BEEF-vdW gives Ba$_2$PtCu (P2$_1$/m) a ΔE$_f$ of -0.52 eV atom⁻¹. HSE gives Ta4Pd (I4/m) a ΔE$_f$ of -0.15 eV atom⁻¹. HSE gives Zr2WCo3AlGe2 (Pm) (remark: doubtful: it includes the strain energy of another functional's geometry) a ΔE$_f$ of -0.31 eV atom⁻¹. When CoPt (P4/mmm) is measured, the formation enthalpy is -25 kJ/mol (thermochemical compilation). MS-B86bl predicts that CoPt (Pnma) has a ΔE$_f$ of -0.14 eV atom⁻¹. HSE gives NiCuSn$_2$ (P2$_1$/m) a ΔE$_f$ of -0.09 eV atom⁻¹. GGA-PBEsol gives Sr$_3$Sn$_2$GeF$_{18}$ (R32) a ΔE$_f$ of -3.07 eV atom⁻¹. GGA-PBEsol gives HfZrNb2Ga2 (P4/mmm) a ΔE$_f$ of -0.45 eV atom⁻¹. PET-OMat-S (machine-learned potential) predicts that Y$_3$PdCd$_2$ (P4/mmm) has a ΔE$_f$ of -0.54 eV atom⁻¹.